First-principles data

formula, symmetry, case, method, result, measured
NaLaHf2O6, Amm2, -, PBEsol, hole effective mass m_h* harmonically averaged over directions 1.387 mₑ, -
NbSe₂, -, "two-dimensional structure, in-plane strain: +3.6%, biaxial", PBEsol, softest optical mode frequency at q = 0 (negative if unstable) 120.6 cm-1, -
Ru3Co2Al5, P2/m, +1.5% uniaxial strain along [100], r2SCAN+rVV10, electronic DOS in a window of about ±0.2 eV centered on the Fermi energy 0.552 states/eV per atom, -
Sr₂Pb₂O₃S, Fmm2, -, PBEsol, hole effective mass m_h* harmonically averaged over directions 0.249 mₑ, -
SnPS₃, P2₁/c, "biaxial ε_∥ = -0.75%, (001) plane", PBE, average volume per atom 24 Å^3/atom, unstrained SnPS3 (P21/c): volume = 22.66 Å³/atom (diffraction)
BaSrZr₂O₆, Pmm2, at 3 GPa, PET-OMat-S (machine-learned potential), average volume per atom 15 Å^3/atom, -
SnWO₅, I4mm, at 10 GPa, HSE06@PBE, calculated electronic band gap 3.9 eV, -
CsCoZn₃F₉, P6̄c2, -, PBE+U, ΔE_f -2.6 eV per atom, -